At the r2SCAN level, ordered Cd<sub>0.5</sub>Zn<sub>0.5</sub>Se<sub>0.25</sub>Te<sub>0.75</sub> [P3m1] shows a volume of 30.4 A^3/atom.

According to SevenNet-l3i5 (machine-learned potential), Ga<sub>3</sub>FeSc<sub>3</sub>Ge<sub>2</sub> [P-62m] (under biaxial strain of +1% in the (10-10) plane) has a volume of 17.3 A^3/atom.

According to PBEsol, D022 Pt<sub>3</sub>V [I4/mmm] (under biaxial strain of +2.4% in the (001) plane) has a volume of 14.7 A^3/atom. Experimentally, unstrained Pt3V (I4/mmm) has a volume of 14.58 Å³/atom (diffraction).

At the PET-OMat-S (machine-learned potential) level, Pt<sub>3</sub>Ru<sub>4</sub> [Imm2] shows a volume of 14.5 A^3/atom.

According to MS-PBEl, Pd<sub>2</sub>LaBaAs<sub>2</sub> [P-3m1] has a volume of 24.3 A^3/atom.

At the vdW-DF-cx level, Mo<sub>2</sub>Ba<sub>3</sub>O<sub>9</sub> [R-3m] shows a volume of 13.9 A^3/atom.

At the PBEsol+D3 level, ZnTe [F-43m] shows a volume of 27.0 A^3/atom. In experiments on ZnTe (F-43m), the volume is 28.22 Å³/atom (diffraction).

According to HSE03, Y4SnAsS2 [P2/m] has a volume of 24.2 A^3/atom.

At the PBEsol level, Fe<sub>4</sub>EuCaSi<sub>4</sub> [Cmmm] (under biaxial strain of -2% in the (010) plane) shows a volume of 14.7 A^3/atom.

According to SevenNet-0 (machine-learned potential), AuAgF6 [P312] has a volume of 15.0 A^3/atom.

According to PET-OMat-S (machine-learned potential), Mg2TaN3 [Cmce] has a volume of 13.1 A^3/atom.

At the r2SCAN level, AlFeNaH<sub>6</sub> [P312] (under biaxial strain of -0.75% in the (0001) plane) shows a volume of 8.7 A^3/atom.

At the rev-vdW-DF2 level, Au<sub>3</sub>Lu<sub>2</sub>Y [P4/mmm] shows a volume of 21.9 A^3/atom.

According to PBEsol, ordered ZnS<sub>0.5</sub>Se<sub>0.5</sub> [I4<sub>1</sub>/amd] has a volume of 17.1 A^3/atom.

According to r2SCAN, Co<sub>6</sub>Nb<sub>7</sub> μ phase (uniaxial [1-100] strain of +2%) has a volume of 14.2 A^3/atom.

According to PBEsol, Rh<sub>2</sub>ScYbTe<sub>2</sub> [P-4m2] (under biaxial strain of -0.5% in the (001) plane) has a volume of 20.8 A^3/atom.

At the rev-vdW-DF2 level, ordered ZrSe<sub>1.6</sub>Te<sub>0.4</sub> [P3m1] (under biaxial strain of -1% in the (0001) plane) shows a volume of 25.7 A^3/atom.

At the r2SCAN level, Mn2Fe3Pt2Ni [Pmm2] (remark: not the ground state) shows a volume of 13.6 A^3/atom.

At the PBEsol level, ZrSiC<sub>2</sub> [P-4m2] shows a volume of 13.1 A^3/atom.

At the PET-MAD-S 1.6 (machine-learned potential) level, yttrium monoaluminate [Pnma] (under biaxial strain of +0.5% in the (001) plane) shows a volume of 10.3 A^3/atom. Experimentally, unstrained YAlO3 (P63/mmc) has a volume of 12.34 Å³/atom (diffraction).

At the r2SCAN+rVV10 level, Sb<sub>4</sub>Se<sub>3</sub> [R-3m] shows a volume of 28.5 A^3/atom.

According to PET-OMAD-S (machine-learned potential), MoV<sub>2</sub>O<sub>8</sub> [C2/m] (under 2 GPa) has a volume of 12.3 A^3/atom. In the lab, MoV2O8 (Cmm2) at ambient pressure shows a volume of 13.18 Å³/atom (diffraction).

At the HSEsol level, Y4BiS3 [I4/mmm] shows a volume of 23.1 A^3/atom.

According to PBEsol, LaO<sub>2</sub> [Fm-3m] has a volume of 15.3 A^3/atom.

At the EAM (force field) level, NiPt<sub>4</sub>Co<sub>5</sub> [Pmmm] shows a volume of 12.5 A^3/atom.

At the MS0 level, GaMo<sub>2</sub>C MAX phase (uniaxial [0001] strain of -0.8%) shows a volume of 13.1 A^3/atom.

According to r2SCAN, low-temperature monoclinic barium bismuth oxide [P2<sub>1</sub>/c] (under biaxial strain of +1% in the (001) plane) has a volume of 16.8 A^3/atom. Measurements on unstrained BaBiO3 (P21/c) find a volume of 16.36 Å³/atom (diffraction).

According to GFN1-xTB (tight binding), MoWNbSe<sub>6</sub> [Cm] has a volume of 18.4 A^3/atom.

At the MACE-MPA-0 (machine-learned potential) level, copper vanadium selenide [Imm2] shows a volume of 22.2 A^3/atom.

At the HSEsol level, Cu<sub>4</sub>Zr<sub>6</sub>TiY [I4mm] shows a volume of 19.0 A^3/atom.

At the PET-OMAD-S (machine-learned potential) level, Al<sub>3</sub>Nb<sub>5</sub>C [P6<sub>3</sub>/mcm] shows a volume of 15.4 A^3/atom.

According to PBEsol, Ge<sub>4</sub>SiC [P3m1] (under biaxial strain of -1% in the (0001) plane) has a volume of 18.2 A^3/atom.